Computed values

With r2SCAN, we obtain for Be2Si2SbAs3 (C2) an enthalpy of formation of -0.19 eV per atom.

With r2SCAN, we obtain for MoN₄Si₂ (No. 194) a net spin moment of 0.00 μB/atom.

With r²SCAN+rVV10, we obtain for O₁₂ScY₇ (No. 15) an elongation of the equilibrium crystal shape of 1.01, an ECS flatness of 1.01, a relative area of the most exposed facet family in the Wulff construction of 50 %, a weighted surface energy of the Wulff shape of 1.22 J m-2, a formation energy of a 5 nm nanoparticle of -3.753 eV per atom and a Wulff crystal sphericity of 0.85.

With G0W0 from r²SCAN, we obtain for AlAs₂Cs₆Li₅Se₂Te₂ (No. 28) a computed fundamental band gap from G₀W₀ of 2.55 eV.

Calculations on the (001) B₄Nb₃W surface (No. 38) with r2SCAN yield a surface energy per unit area of 3.50 J m-2.

With r2SCAN, we obtain for Ce₄IrO₉ (No. 69) an atomic volume of 13.3 Å3/atom.

Calculations on FHfLaO₃ (No. 9) with r2SCAN yield a G-modulus of 63 GPa and an E-modulus of 164 GPa.

With r2SCAN, we obtain for AuCa₅Cu₄N₅ (No. 84) a G-modulus of 51 GPa and an E-modulus of 132 GPa.

Calculations on AgO₁₂Sr₄Ta₃ (No. 14) with r2SCAN yield an atomic volume of 13.6 Å3/atom.

Calculations on Mg₁₆N₂₄ReSb₇ (No. 6) (NM calculation) with r²SCANh yield a crystal density of 4.54 g/cc.

Calculations on LaMgAlSiN4 (I-4) with r²SCAN+U ΔSCF, scaled to measurement yield an estimated position of the lowest-energy 4f–5d absorption of trivalent cerium of 2.58 eV.

Measurements on Bi2O3 (P-421c) find a volume of 16.88 Å³/atom (diffraction). Calculations on Bi2O3 (P-421c) with r²SCANh yield an atomic volume of 17.3 Å3/atom.

With r2SCAN, we obtain for the (111̄) Cu₂HfO₃ surface (No. 8) (remark: may be polar) a surface energy per unit area of 1.00 J m-2.

Calculations on the (101̄7) AsHf₄Ir₂Pd₂SbSn₂ surface (No. 160) with r2SCAN (remark: may be polar) yield a surface energy per unit area of 1.90 J m-2.

Calculations on Cr_Mg in Mg₂Te₃Zn (No. 36) with r²SCAN, against HSE06's band edges yield a donor transition level below the conduction band minimum of 2.37 eV, an acceptor transition level relative to the valence band maximum of 1.68 eV and a deepest-level depth for Cr of 1.28 eV.

With HSE06, we obtain for Hf₃O₁₀Se₂Zr₃ (No. 14) a computed smallest direct gap of 1.65 eV.

Calculations on As₅GdS₃₆Sb₁₈ (No. 1) with r²SCAN+rVV10 yield a crystal density of 4.44 g/cc, a formation energy ΔE_cp relative to the most competing phases of 14 meV atom⁻¹ and an E_coh of 3.37 eV per atom.

With HSE06, we obtain for AgCu₃In₄Te₈ (No. 1) a computed band gap of 1.00 eV.

Calculations on CuI (Pnma) with vdW-DF3-opt2 yield a net spin moment of 0.00 μB/atom.

With r²SCAN+rVV10, we obtain for As₄Ga₄HgTe₄Zn₃ (No. 6) a net spin moment of 0.00 μB/atom.

With the study of doping limits (r²SCAN+rVV10, against HSE06's band edges), we obtain for Se₄SiSn (No. 82) a p-type pinning level E_pin − E_VBM of -0.03 eV.

Calculations on Rb2MgSiS4 (Fddd) with HSE06 yield an enthalpy of formation of -1.33 eV per atom.

Calculations on BCoNi (No. 127) with r2SCAN yield a highest magnetic moment on any atom of 1.41 μ_B, a saturation magnetisation μ_0M_s of 0.00 T, an abs(P(E_F)) of 0.00 % and an energy of the lowest non-ferromagnetic order relative to the ferromagnetic state of -12 meV per magnetic atom.

With r2SCAN, we obtain for OSc₃ (No. 164) (remark: the magnetic order is undecided) a net spin moment of 0.45 μB/atom.

With r2SCAN, we obtain for Be₄O₇PbTi (No. 186) a bulk modulus B_0 of 209 GPa.

When Co2MnSi (full-Heusler, Fm-3m) is measured, the band gap is 0 eV (metallic, no gap). Calculations on Heusler Co₂MnSi (No. 225) (double counting: fixed, kelvin: 600) with r²SCAN+DMFT at 600 K with a fixed double counting, paramagnetic yield a computed paramagnetic-phase band gap from dynamical mean-field theory of 0.0 eV, a largest dynamically screened local magnetic moment along a single axis in the paramagnetic phase (DMFT) of 3.23 μ_B and a largest DMFT instantaneous local moment m_inst along the spin quantisation axis of 3.45 μ_B.

Calculations on the (101) HfO₄Sn surface (No. 51) with r2SCAN yield a surface energy per unit area of 1.42 J m-2.

Calculations on Cl₂InTl (No. 198) with r²SCAN+rVV10 yield an atomic volume of 27.4 Å3/atom.

With r2SCAN, we obtain for Al₃Co₂Fe₃ (No. 160) an atomic volume of 11.6 Å3/atom.

With r2SCAN, we obtain for LiNbO₂ (No. 160) an enthalpy of formation of -2.58 eV per atom.

Calculations on S₃SeSi₂ (No. 5) with HSE06 yield a computed band gap of 2.43 eV.

Calculations on LiMn2Si2Te6 (P312) with r2SCAN yield a G-modulus of 21 GPa and an E-modulus of 53 GPa.